r²SCAN+rVV10 predicts that LaMgInBi3 in P2_1/m has an elastic constant (C44) of 20.6 GPa, an elastic constant (C55) of 15.8 GPa, an elastic constant (C66) of 22.0 GPa, an elastic constant (C15) of 3.7 GPa, an elastic constant (C25) of -5.4 GPa and an elastic constant (C35) of 0.5 GPa.

r²SCAN predicts that InGa in Pmmn has a quadrupole coupling size (Ga) of 8.73 MHz and a highest NQR line (Ga) of 4.37 MHz.

r²SCAN gives Ca2AlSi2 in Immm an electrons per atom (filled shells, Al 3p) of 2.6, a band centre from the Fermi level (filled shells, Al 3p) of -3.04 eV, an electrons per atom (filled shells, Si 3p) of 3.5 and a band centre from the Fermi level (filled shells, Si 3p) of -2.65 eV.

r²SCAN+rVV10 predicts that BiAlS in C2/m has a quadrupole coupling size (Al) of 9.96 MHz, a highest NQR line (Al) of 2.93 MHz, a field gradient Vzz (S) of 1.30 ×10²¹ V/m², a field gradient's asymmetry (S) of 0.76, a quadrupole coupling size (S) of 2.18 MHz and a highest NQR line (S) of 1.19 MHz.

r²SCAN predicts that La3Y in I4/mmm has an interband ε2 (0.5 eV) of 93, an interband ε2 (0.75 eV) of 63, an interband ε2 (1 eV) of 52, an interband ε2 (1.25 eV) of 39, an interband ε2 (1.5 eV) of 28 and an interband ε2 (2 eV) of 20.

r²SCAN+U gives CaVO3 in C2/c a volume of 10.8 Å³ per atom.

r²SCAN+U gives Ba2CoSbO6 in I4/mmm a sizes of spin moments (with spin-orbit coupling, Co) of 2.93 μB.

r²SCAN gives Nb6MoSn in Pm-3 a states at the Fermi level of 0.63 per eV per atom.

r²SCAN predicts that Pt3CuSn in C2/c has a shear modulus of 51.6 GPa, a Young's modulus of 143 GPa, a Poisson ratio of 0.38, a density of 16.4 g/cm³, a hydrostatic bulk modulus of 202 GPa and a universal anisotropy index of 1.1.

Measurements on PbWO4 (I41/a) find a band gap of 4.7 eV (thermoluminescence and photocurrent) and an optical gap of 3.8 eV (Urbach fit of room-temperature absorption edge). HSE gives scheelite-type PbWO4 a calculated least direct gap of 4.55 eV, a calculated band gap with spin-orbit coupling of 4.17 eV and a calculated least direct gap with spin-orbit coupling of 4.29 eV.

r²SCAN predicts that Sc5Ir2 in C2/c has a states at the Fermi level of 0.87 per eV per atom.

r²SCAN gives Ti2TaRh3 in P4/mmm a nearest neighbours (Ti–Rh) of 2.64 Å and a nearest neighbours (Ta–Rh) of 2.82 Å.

r²SCAN+rVV10 predicts that C17H12FNO3 in P2_1 has a hole mass (along a) of 2.4 m_e.

r²SCAN gives VRhIr6 in P4/mmm a bulk modulus of 350 GPa.

r²SCAN+rVV10 predicts that C6H4Cl2MnN2 in P2_1/c has a net magnetic moment of 0.00 μB per atom.

r²SCAN+rVV10 gives Rb3Ce3ThSe8 in R-3m a net magnetic moment of 0.07 μB per atom.